## grattarolaite (Fe₃O₃(PO₄)) (R3m, rhombohedral)
r2SCAN+U results
total magnetic moment per atom: 0.00 μB per atom

## SrAg₆Ge₂ (P4/mmm, tetragonal)
DFT (r2SCAN) results
total magnetic moment per atom: 0.00 μB per atom

## suolunite (Ca₂Si₂O₅(OH)₂·H₂O)
r2SCAN+rVV10 results
total magnetic moment per atom: 0.00 μB per atom

## Zr₅As₂Te₄ (R3̄m, rhombohedral)
r2SCAN+rVV10 results
total magnetic moment per atom: 0.00 μB per atom

## WSi (P213)
DFT (r2SCAN) results
total magnetic moment per atom: 0.00 μB per atom

## Li₃AgCl₄ (Pmn2₁, orthorhombic)
DFT (r2SCAN) results
total magnetic moment per atom: 0.00 μB per atom

## CuBe₂GaSe₄ (I4̄2m, tetragonal)
DFT (r2SCAN) results
total magnetic moment per atom: 0.00 μB per atom

## Ca₂BeN₂ (I4/mmm, tetragonal)
DFT (r2SCAN) results
total magnetic moment per atom: 0.00 μB per atom

## LiNbO3-type zinc metastannate (R3c, rhombohedral)
DFT (r2SCAN) results
total magnetic moment per atom: 0.00 μB per atom

## Sc₅ZrCo₄ (P4/mmm, tetragonal)
DFT (r2SCAN) results
total magnetic moment per atom: 0.00 μB per atom

## Cs₃SbH₂ (P1̄, triclinic)
DFT (r2SCAN) results
total magnetic moment per atom: 0.00 μB per atom

## RbBa₂I₅ (P2₁/c, monoclinic)
DFT (r2SCAN) results
total magnetic moment per atom: 0.00 μB per atom

## V4Zn (I4/mmm)
DFT (r2SCAN) results
total magnetic moment per atom: 0.00 μB per atom

## ScMgIn (P63/mmc)
DFT (r2SCAN) results
total magnetic moment per atom: 0.00 μB per atom

## CuMn₂Ti₃(PO₄)₆ (P1, triclinic)
hybrid DFT (HSE06) results
remark: the magnetic order is undecided
total magnetic moment per atom: 0.25 μB per atom

## NiTeO3 (Pnma)
r2SCAN+U results
total magnetic moment per atom: 0.00 μB per atom

## V₄GaSnC₂ (P6̄m2, hexagonal)
DFT (r2SCAN) results
remark: the magnetic order is undecided
total magnetic moment per atom: 0.00 μB per atom

## AgMg₂GaTe₄ (I4̄, tetragonal)
r2SCAN+rVV10 results
total magnetic moment per atom: 0.00 μB per atom

## Cd₄MnTe₅ (I4̄, tetragonal)
r2SCAN+rVV10 results
total magnetic moment per atom: 0.00 μB per atom

## Ca₂Fe₇O₁₁ (C2/m, monoclinic)
r2SCANh results
total magnetic moment per atom: 0.00 μB per atom

## rock-salt germanium selenide (Fm3̄m, cubic)
DFT (r2SCAN) results
total magnetic moment per atom: 0.00 μB per atom

## MgO (Fm-3m)
r2SCAN+rVV10 results
total magnetic moment per atom: 0.00 μB per atom

## Mn₅Ti(PO₄)₆ (P2₁, monoclinic)
r2SCAN+U results
total magnetic moment per atom: 0.00 μB per atom

## NaCeSe₂ (R3̄m, rhombohedral)
r2SCAN+rVV10 results
remark: the magnetic order is undecided
total magnetic moment per atom: 0.25 μB per atom

## ThNi₂H₆ (P6̄2m, hexagonal)
DFT (r2SCAN) results
remark: the magnetic order is undecided
total magnetic moment per atom: 0.00 μB per atom

## Th6Mn23-type Lu6Fe23 (Fm-3m)
DFT (r2SCAN) results
total magnetic moment per atom: 1.87 μB per atom

## LiCuIn2S4 (I-4)
r2SCAN+rVV10 results
total magnetic moment per atom: 0.00 μB per atom

## CePdPtGe₂ (P4/nmm, tetragonal)
DFT (r2SCAN) results
total magnetic moment per atom: 0.00 μB per atom

## Heusler Fe₂VAl
DFT (r2SCAN) results
total magnetic moment per atom: 0.00 μB per atom

## Ni₂MnGa (I4/mmm, tetragonal)
DFT (r2SCAN) results
total magnetic moment per atom: 1.18 μB per atom
lab value: Ni2MnGa (Fm-3m): saturation moment per atom 1.05 μB

## Rb2HgSnTe4 (I-42m)
DFT (r2SCAN) results
total magnetic moment per atom: 0.00 μB per atom

## Fe2MnSi (Fm-3m)
DFT (r2SCAN) results
total magnetic moment per atom: 0.00 μB per atom
lab value: saturation moment per atom 0.65 μB (magnetization)